Computed values

r2SCAN predicts that orthorhombic MgCdZnSe3 (space group #44) has a highest Γ-point phonon frequency of the simulation cell of 310.0 cm⁻¹.
rSCAN predicts that Pb4Te2Br3Cl (space group Cm) has an electron effective mass of 0.25 m0.
HSE06 gives orthorhombic TiGeSi (space group #44) a density of states within about 0.2 eV of the Fermi energy of 0.348 states/eV per atom and an average Fermi velocity of 7.892 10⁵ m/s.
PBEsol predicts that rhombohedral ordered Ta0.2Nb0.8 (space group #166) (lattice fixed to that of TaMo4) has a lowest optical-branch frequency at the BZ center (negative for an imaginary mode) of 138.8 cm⁻¹.
LAK predicts that Li4Sr3SnGeN6 (space group Cm) (remark: doubtful: it includes the strain energy of another functional's geometry) has a ΔHf of -0.62 eV per atom.
GW (G0W0 from HSE06) gives cubic cesium magnesium chloride (space group #221) (lattice fixed to that of CsCdCl3) a computed min. direct gap of 7.100 eV. Measurements on unstrained CsMgCl3 (P63/mmc) find a band gap of 8.5 eV.
r2SCAN predicts that W3Si4 (space group I4/mmm) has a lattice constant a of 3.182 Å, a lattice parameter c of 19.00 Å, a mass density of 11.46 g/cc, an average nearest-neighbor distance ⟨dNN⟩ of 2.576 Å, a minimum first-shell coordination distance d_min of Si of 2.563 Å and a first-shell Si bond distance (max.) of 3.182 Å.
PBEsol gives orthorhombic Ru2NiPtO8 (space group #71) a ΔHf of -0.91 eV per atom.
MACE-MPA-0 (machine-learned potential) gives tetragonal TiCoPtGa (space group #119) (external pressure of 8 GPa) a lowest optical-branch frequency at the BZ center (negative for an imaginary mode) of 125.6 cm⁻¹.
PET-OMAD-S (machine-learned potential) gives cubic CaLaPdCu (space group #216) a bulk modulus K of 58 GPa.
PET-MAD-S 1.6 (machine-learned potential) predicts that orthorhombic Sn2Pb3Si3 (space group #35) ((001) in-plane biaxial strain of -0.5%) has a strain energy per atom of 0.324 meV atom⁻¹ and an average in-plane normal stress (+ tensile, − compressive) of -0.320 GPa.
PBEsol+U gives tetragonal zinc oxide (space group #108) a computed band gap of 1.67 eV. In experiments on ZnO (P63mc), the band gap is 3.37 eV (powder, 10 K, photoluminescence).
HSE06 predicts that Cr3WSb8 (space group P422) (-3.6% biaxial strain in the (110) plane, other dimensions held) (remark: doubtful) has a strain energy per atom of 34.51 meV atom⁻¹ and an average in-plane normal stress (+ tensile, − compressive) of -7.641 GPa.
PBEsol predicts that body-centered cubic tungsten (+0.5% axial strain in the [111] direction) has a phonon-limited in-plane resistivity ρab at 300 K of 5.132 micro-ohm cm, a phonon-limited resistivity along the c axis at 300 K of 5.163 micro-ohm cm, an electron-phonon coupling parameter of 0.300 and an average distance an electron travels between collisions at 300 K of 17.25 nm. As measured, unstrained W (Im-3m) has a resistivity of 5.5 μΩ cm (293 K) and an electron–phonon coupling constant of 0.28 (empirical, from tunnelling, Tc and specific heat). As measured, unstrained W (bcc, Im-3m) has a resistivity of 5.65 μΩ cm (293 K).
PET-OMat-S (machine-learned potential) predicts that hexagonal perovskite Ba5Ta4O15 (+0.8% axial strain in the [1-100] direction) has a strain energy per atom of 0.525 meV atom⁻¹ and a tension-positive uniaxial stress of 1.380 GPa.
r2SCAN gives orthorhombic Ca2Co2BSi (space group #71) ((100) biaxial strain, ε∥ = -3%, ε⊥ = 0) (remark: without LO-TO splitting) an ω_max(Γ) of 908 cm⁻¹.
HSE06 predicts that tetragonal Fr2K2OCl2 (space group #139) has an average volume per atom of 35.2 Å³/atom.
r²SCAN+D3(BJ) predicts that rhombohedral Zn3InGaS6 (space group #160) (remark: doubtful: the cells may differ in a second way, such as a distortion that only some of them made, so their differences needn't come from the stated change) has a computed min. direct gap of 0.191 eV.
PET-MAD-S 1.6 (machine-learned potential) predicts that trigonal LaSn2 (space group #164) (remark: doubtful: it relaxed to a cell whose proportions differ from the given one's by over 8%) has a bulk modulus K of 60 GPa.
r2SCAN predicts that alpha-Sn (space group Fd-3m) (-0.8% uniaxial strain along [001]) has a mass density of 5.581 g/cc, an average nearest-neighbor distance ⟨dNN⟩ of 2.841 Å, a minimum first-shell coordination distance d_min of Sn of 2.841 Å, a first-shell Sn bond distance (max.) of 2.841 Å and a mean strain normal to the load axis of 0.261 %. In experiments on unstrained Sn (grey, Fd-3m), the density is 5770 kg/m³ (298 K).
PBEsol predicts that tetragonal ordered MgSn0.5Si0.5N2 (space group #121) (external pressure of 4 GPa) has an average volume per atom of 11.8 Å³/atom.
MVS predicts that tetragonal Be2CuGaS4 (space group #121) has an electron effective mass of 0.46 m0.
r2SCAN gives cubic ordered AlSb0.25As0.75 (space group #215) a mass density of 3.859 g/cc, an average nearest-neighbor distance ⟨dNN⟩ of 2.499 Å, a lattice constant a of 5.804 Å, a mean As–neighbor distance (4 nearest neighbors) of 2.484 Å and a mean Sb–neighbor distance (4 nearest neighbors) of 2.605 Å.
r²SCAN+D3(BJ)-ATM predicts that Zr3MoC2N2 (space group P-6m2) has a ΔHf of -1.22 eV per atom.